{"compound": "SnMg2SiAs4", "space_group": "I-4, #82", "system": "(1 0 0) surface plane, 15.0 Å film", "method": "HSE06", "calculated band gap [eV]": 1.60}
{"compound": "PdRb2H4", "space_group": "P4_2/mnm, #136", "system": "(1 0 0) surface plane, 14.5 Å film", "method": "r2SCAN+D3(BJ)", "calculated band gap [eV]": 3.14}
{"compound": "FeTa5", "space_group": "C2/m, #12", "method": "r2SCAN+rVV10", "calculated band gap [eV]": 0.00}
{"compound": "CaSr2BN3", "space_group": "P4/mmm, #123", "method": "HISS", "calculated band gap [eV]": 2.12}
{"compound": "SnAgYTe3", "space_group": "P2_1/m, #11", "method": "HISS+SOC", "calculated band gap [eV]": 1.27}
{"compound": "PtPdGe", "space_group": "P4/nmm, #129", "system": "(1 0 0) surface plane, 5.7 Å film", "method": "PBEsol", "calculated band gap [eV]": 0.00}
{"compound": "Bi3Hf", "space_group": "Cmcm, #63", "method": "SCAN", "calculated band gap [eV]": 0.00}
{"compound": "RaLi2GeTe2Se2", "space_group": "Fmm2, #42", "method": "r2SCAN", "calculated band gap [eV]": 1.26}
{"compound": "V3C2", "space_group": "Cmcm", "method": "HSE06", "calculated band gap [eV]": 0.00}
{"compound": "Y2Pt6Si", "space_group": "R-3m", "system": "(0001) surface, 11.5 Å film", "method": "PBEsol", "calculated band gap [eV]": 0.00}
{"compound": "AgIrLa2", "space_group": "R-3m, #166", "method": "HISS", "calculated band gap [eV]": 0.00}
{"compound": "barium chromate(VI)", "space_group": "Cmcm, #63", "system": "(0 0 1) surface plane, 11.9 Å film", "method": "HSE06", "calculated band gap [eV]": 4.01, "measured": "bulk BaCrO4 (Pnma): band gap = 2.63 eV (powder, UV-visible diffuse reflectance)"}
{"compound": "niobium(IV) oxide", "space_group": "P2_1/c, #14", "method": "HSE12s", "calculated band gap [eV]": 1.27, "measured": "NbO2 (I41/a): band gap = 0.88 eV"}
{"compound": "CuTiZr", "space_group": "P4/nmm, #129", "system": "(1 0 0) surface plane, 6.1 Å film", "method": "HISS", "calculated band gap [eV]": 0.00}
{"compound": "Bi2In6Co", "space_group": "P-62m, #189", "method": "r2SCAN+rVV10", "calculated band gap [eV]": 0.00}
{"compound": "GaB2P3", "space_group": "Imm2, #44", "method": "HSE06", "calculated band gap [eV]": 1.16}
{"compound": "ReUO6", "space_group": "P4/mmm, #123", "method": "HISS", "calculated band gap [eV]": 0.00}
{"compound": "La2GaAlSi4", "space_group": "Amm2", "method": "HSE12s", "calculated band gap [eV]": 0.00}
{"compound": "ZrHf3Mg3", "space_group": "P6_3/m, #176", "system": "(0001) surface plane, 4.9 Å film", "method": "r2SCAN", "calculated band gap [eV]": 0.00}
{"compound": "Ti3ZnAl", "space_group": "Cmcm", "method": "LDA", "calculated band gap [eV]": 0.00}
{"compound": "Ge4Te3SSe4", "space_group": "P1", "method": "HSE06+D3(BJ)", "calculated band gap [eV]": 1.38}
{"compound": "Sc5MgSe6", "space_group": "C2/m, #12", "system": "(0 1 0) surface plane, 5.7 Å film", "method": "HSE06", "calculated band gap [eV]": 0.00}
{"compound": "hexagonal zinc thioindate", "space_group": "P6_3mc, #186", "system": "freestanding sheet, 1 layer", "method": "HSEsol", "calculated band gap [eV]": 0.31, "measured": "ZnIn2S4 (hexagonal layered, P63mc): band gap = 2.88 eV (few layers, 20 layers, optical absorption)"}
{"compound": "La3Si2C2", "space_group": "I4/mmm, #139", "system": "(1 0 0) surface plane, 9.5 Å film", "method": "HSE06", "calculated band gap [eV]": 0.00}
{"compound": "LiKO", "space_group": "Cmce, #64", "system": "(0 1 0) surface plane, 9.5 Å film", "method": "HISS", "calculated band gap [eV]": 3.51}
{"compound": "Hf6Si2P", "space_group": "P-62m", "system": "(10-10) surface, 6.2 Å film", "method": "SOGGA", "calculated band gap [eV]": 0.00}
{"compound": "Li3ClI2", "space_group": "Imm2, #44", "method": "revTPSS", "calculated band gap [eV]": 4.47}
{"compound": "Al4PtFe3", "space_group": "P4/mmm, #123", "method": "PBEsol", "calculated band gap [eV]": 0.00}
{"compound": "CaBaF2", "space_group": "R-3m, #166", "system": "(10-10) surface plane, 7.5 Å film", "method": "HSE06", "calculated band gap [eV]": 0.00}
{"compound": "Ga3Fe2", "space_group": "P-3m1, #164", "method": "HSEsol", "calculated band gap [eV]": 0.00}
{"compound": "AgFeZr4", "space_group": "P4/mcc, #124", "system": "(1 0 1) surface plane, 8.4 Å film", "method": "PBEsol", "calculated band gap [eV]": 0.00}
{"compound": "AlInN2", "space_group": "Pna2_1, #33", "system": "(0 1 0) surface plane, 16.6 Å film", "method": "HSE06", "calculated band gap [eV]": 2.55, "measured": "Al0.5In0.5N (alloy, wurtzite, P63mc): optical gap = 2.56 eV (film, sputtered on sapphire, degenerate n-type 10^20-10^21 cm-3, Burstein-Moss shifted)"}